Calculations on Ca2AgSn (space group Amm2) with DFT (PBEsol) yield an average volume per atom of 26.8 Å3/atom.
Calculations on zinc-blende SiGe (space group F-43m) with DFT (r2SCAN) yield an average volume per atom of 21.4 Å3/atom.
With PET-MAD-S 1.6 (machine-learned potential), we obtain for TaGeC2 (space group P6_3mc) an average volume per atom of 13.2 Å3/atom.
Calculations on ordered Mg0.25Cd0.5Zn0.25Te (space group Pm) (P = 3 GPa) with PET-OMat-S (machine-learned potential) yield an average volume per atom of 31.8 Å3/atom.
With r2SCAN+rVV10, we obtain for ordered Si0.5Ge0.5F4 (space group C2/m) (remark: doubtful: it relaxed to a cell whose proportions differ from the given one's by over 8%) an average volume per atom of 10.7 Å3/atom.
With DFT (r2SCAN), we obtain for ordered In0.5Ga0.25Al0.25Sb (space group Pmm2) an average volume per atom of 32.1 Å3/atom.
Calculations on GeSi3C3Sn (space group P3m1) (P = 6 GPa) with DFT (PBEsol) yield an average volume per atom of 13.1 Å3/atom.
Calculations on InGaSe2 (space group P-6m2) with r2SCAN+D3(BJ) yield an average volume per atom of 27.0 Å3/atom.
With PET-OMat-S (machine-learned potential), we obtain for ordered Ba0.5Sr0.5TiO3 (space group P4/mmm) (-3% axial strain in the [001] direction) an average volume per atom of 12.5 Å3/atom.
With MACE-MPA-0 (machine-learned potential), we obtain for Pd5Pt3 (space group Cmm2) an average volume per atom of 15.5 Å3/atom.
Calculations on Ba2BiTaO6 (space group P4/mmm) with DFT (PBE) yield an average volume per atom of 16.4 Å3/atom.
Calculations on MnS2 (space group Fd-3m) with MACE-MPA-0 (machine-learned potential) yield an average volume per atom of 18.8 Å3/atom. In experiments on MnS2 (Pa-3), the volume is 18.76 Å³/atom (diffraction).
Calculations on InYN2 (space group P-3m1) (P = 2 GPa) with DFT (PBEsol) yield an average volume per atom of 13.3 Å3/atom.
With MACE-MPA-0 (machine-learned potential), we obtain for Au3Ge (space group Fm-3m) (P = 15 GPa) an average volume per atom of 16.7 Å3/atom.
With DFT (r2SCAN), we obtain for ordered In0.4Ga0.4Al0.2As (space group Cm) (+1.5% axial strain in the [001] direction) an average volume per atom of 25.1 Å3/atom.
Calculations on ordered AlP0.5As0.5 (space group Cm) (under biaxial strain of +0.8% in the (001) plane) with PET-OMat-S (machine-learned potential) yield an average volume per atom of 22.4 Å3/atom.